DFT results

formula	symmetry	case	theory	remark	result	observed
WTiO4	Imm2	(100) surface plane, 6.0-Å-thick slab	r2SCAN meta-GGA	-	ionization energy 3.97 eV	-
delta-Ni2Al3	P-3m1	(10-10) surface, 7.0 Å film	GGA-PBE	-	density of states within about 0.2 eV of the Fermi level 0.394 states/eV per atom	-
W2MoS6	Cm	2D sheet, layer count 1	PBE+D3(BJ)	-	cleavage energy 0.54 J/m2	-
C11b MoGe2	-	-	GGA-PBEsol	-	density of states within about 0.4 eV of the Fermi level 0.273 states/eV per atom	-
SeS2	C2	-	PBE+D3(BJ)	doubtful	lattice constant a 7.477 Å; lattice constant b 3.991 Å	-
CsCl-type CsI	Pm-3m	(110) surface plane, 19.1-Å-thick slab	GGA-PBEsol	-	ionization energy 4.97 eV	CsI (Pm-3m): ionisation energy = 6.4 eV (photoemission threshold)
Sr2LaTaAs4	C2/m	(100) surface, 7.1 Å film	GGA-PBE	-	density of states within about 0.2 eV of the Fermi level 0.560 states/eV per atom	-
Hf3SnSe2S6	-	2D sheet	RPBE	-	electron affinity 6.12 eV	-
Sn2PtS3Se3	Cm	2D sheet, 2-layer slab	rVV10	doubtful	electron affinity 4.99 eV	-
GaAl2As2P	Cm	-	MACE-MPA-0+D3(BJ) (machine-learned potential)	-	shear modulus (Hill average) 38.79 GPa; Young's modulus (Hill average) 101.5 GPa; highest zone-centre vibration of the computed cell 406.4 cm⁻¹; energy of mixing from GaAl2P3 and GaAl2As3 in the Imm2 structure -3.361 meV/atom	-
alpha-cristobalite SiO2	P43212	(001) surface, 5.2 Å film	PBE+D3	-	ionization energy 7.56 eV	SiO2 (amorphous): ionisation energy = 9.4 eV
fluorite CdF2	Fm-3m	(111) surface plane, 12.7-Å-thick slab	r2SCAN meta-GGA	-	surface energy 0.48 J/m2	-
BaSbBr	Fdd2	(010) surface, 5.1 Å film	GGA-PBEsol	-	mean distance to the nearest neighbour 2.907 Å; distance between the film's outermost nuclei 2.645 Å; shortest distance between two atoms 2.739 Å	-
TiSiGe	F222	-	GGA-PBEsol	-	energy of formation -0.57 eV/atom	-
Ga2AlP3	I-4m2	-	PET-OMAD-S (machine-learned potential)	-	volume 20.2 Å³/atom	-
ordered W0.5Mo0.5S1.75Se0.25	Cm	-	PBE+D3(BJ)	-	lattice constant a 25.01 Å; lattice constant b 3.168 Å; lattice constant c 5.484 Å	-
TiTaRu2	P4/mmm	-	GGA-PBEsol	-	lowest optical phonon at the zone centre (negative if imaginary) 128.0 cm⁻¹	-
Al2SbBi	P-4m2	substitutional Se impurity at the Bi site, 12.5% Se-doped	DFT-LDA	-	lattice constant a 4.370 Å; lattice constant c 6.210 Å; mean distance from the doped site to its 4 nearest neighbours 2.586 Å; change in volume per atom -1.101 %	-
KNaTe	Pnma	(001) surface, 18.8 Å film	MS2	-	ionization energy 3.66 eV	-
TaMoS2Se2	P3m1	-	DFT-LDA	doubtful	density of states within about 0.4 eV of the Fermi level 0.355 states/eV per atom	-
β-InSe	-	neutral In monovacancy, (0001) biaxial strain ε = +1.5%, 32-atom cell, In-rich limit	MACE-MPA-0+D3(BJ) (machine-learned potential)	-	defect formation energy 2.17 eV	-
Hf4PtS8Te2	-	2D sheet	MACE-MPA-0 (machine-learned potential)	-	highest zone-centre vibration of the computed cell 326.5 cm⁻¹	-
SrPbZrTiO6	Pmm2	-	GGA-PBE	-	density 6.337 g/cm³; mean distance to the nearest neighbour 2.063 Å; lattice constant a 5.672 Å; lattice constant b 5.697 Å; lattice constant c 4.298 Å; mean distance from Pb to its 4 nearest neighbours 2.555 Å	-
FeB-type HfSi	-	(100) surface plane, 10.2-Å-thick slab	SevenNet-0 (machine-learned potential)	-	surface energy 2.30 J/m2	-
ordered W0.5Mo0.5SeTe	P-6m2	-	GGA-PBE	-	computed widest gap near the Fermi level 0.790 eV; computed gap between filled and empty levels 0.790 eV	-
W2MoGe2Si4	C2/m	-	r2SCAN meta-GGA	-	density of states within about 0.2 eV of the Fermi level 0.085 states/eV per atom	-
Ru2IrNi2Al5	P4mm	-	GGA-PBEsol	-	lattice constant a 2.968 Å; lattice constant c 14.38 Å; density 8.480 g/cm³; mean distance to the nearest neighbour 2.520 Å; shortest distance between two atoms 2.478 Å	-
RbMnBr3	P6_3/mmc	(10-10) surface plane, 19.8-Å-thick slab	GGA-PBE	-	mean distance to the nearest neighbour 2.892 Å; distance between the film's outermost nuclei 17.57 Å; shortest distance between two atoms 2.663 Å	-
MgCuO2	I41/amd	neutral H interstitial, 32-atom cell, from the pure elements	PET-MAD-S 1.6 (machine-learned potential)	-	defect formation energy 0.18 eV	-
gray tin (Sn)	-	(001) surface plane, film thickness: 11.4 Å, termination: H	GGA-PBEsol	-	computed smallest direct gap 0.517 eV	bulk Sn (Fd-3m): band gap = 0 eV (at an unstated temperature)
ZrP2	Pnma	neutral antisite Zr on the P sublattice (6-fold site), 24-atom simulation cell	GGA-PBEsol	-	largest shift of a host atom 0.210 Å	-
GeSi3	Pmma	(110) surface, 4.1 Å film, hydrogen-capped	HSE06@PBE	-	computed band gap 3.39 eV	-